r2SCAN+SOC gives Co2FeSi [Fm-3m] (-3.6% uniaxial strain along [001], other dimensions held) a N(E) within ~0.2 eV of E_F of 0.285 states/eV per atom, a highest spin magnetic moment among all atomic sites of 3.059 Bohr magnetons and a maximum absolute site-resolved orbital moment m_orb of 0.039 Bohr magnetons. Experimentally, unstrained Co2FeSi (L2_1 full Heusler, Fm-3m) has an ordered moment of 2.6 μB (for Fe, 300 K, XMCD at L2).
DFT-LDA gives tetragonal ordered Cd₀.₂₅Zn₀.₇₅Te [P4̄m2] (remark: without LO-TO splitting) a maximum zone-center phonon frequency (no LO-TO splitting) of 198 cm^-1.
MACE-MPA-0 (machine-learned potential) predicts that tetragonal HgPtTi [P4/nmm] (using the TiPtAu cell parameters) (remark: without LO-TO splitting) has a maximum zone-center phonon frequency (no LO-TO splitting) of 215 cm^-1.
r2SCAN+SOC predicts that Pb3SnS2Se2 [Cmmm] (at 4 GPa) has an average volume per atom of 25.7 Å3/atom.
PET-OMAD-S (machine-learned potential) predicts that Zr3In [Pm-3n] has a longitudinal wave velocity of the polycrystalline aggregate of 4.277 km/s, a shear sound speed (polycrystalline) of 2.054 km/s and a Debye characteristic temperature from elastic data of 246.7 K.
r²SCAN predicts that In3Al2As3Sb2 [R3m] has a lowest optical phonon frequency at Γ (imaginary shown as negative) of 29.98 cm^-1, a lattice thermal conductivity (κ_xx + κ_yy + κ_zz)/3 at 300 K of 11.59 W/mK, a κ_L perpendicular to c at 300 K of 14.16 W/mK and a direction-averaged lattice contribution to the thermal conductivity at 300 K with every element isotopically pure of 11.65 W/mK.
HSEsol gives hexagonal Cu₂Hf [P6/mmm] (+1.5% biaxial strain parallel to (0001)) (remark: without LO-TO splitting) a maximum zone-center phonon frequency (no LO-TO splitting) of 218 cm^-1.
PET-OMat-S (machine-learned potential) gives orthorhombic NiCoPt₂Ca₂P₄ [C222] an average volume per atom of 15.7 Å3/atom.
GGA-PBEsol gives Sc3Se2S [Cmcm] a longitudinal wave velocity of the polycrystalline aggregate of 5.997 km/s, a shear sound speed (polycrystalline) of 3.440 km/s and a Debye characteristic temperature from elastic data of 426.2 K.
PET-OMat-S+D3(BJ) (machine-learned potential) gives NbRuP [F-43m] a ΔE_f of -0.52 eV/atom.
r²SCAN gives rhombohedral OsRbF₆ [R3̄] a net magnetic moment μ of 0.38 Bohr magnetons per atom.
r2SCAN+rVV10 gives orthorhombic FeLiF₄ [Cmmm] (+1.6% [100] uniaxial strain) a net magnetic moment μ of 0.00 Bohr magnetons per atom.
RPA@r2SCAN predicts that half-Heusler RhZrSb has a ΔE_f of -1.09 eV/atom.
r²SCAN gives hexagonal ReHfSi [P6̄2m] a ΔE_f of -0.84 eV/atom.
PET-MAD-S 1.6 (machine-learned potential) gives rhombohedral Pb₄SSe₂Te [R3m] (remark: without LO-TO splitting) a maximum zone-center phonon frequency (no LO-TO splitting) of 204 cm^-1.
AM05 predicts that Hf2W3CN4 [P3m1] has a N(E) within ~0.2 eV of E_F of 0.357 states/eV per atom.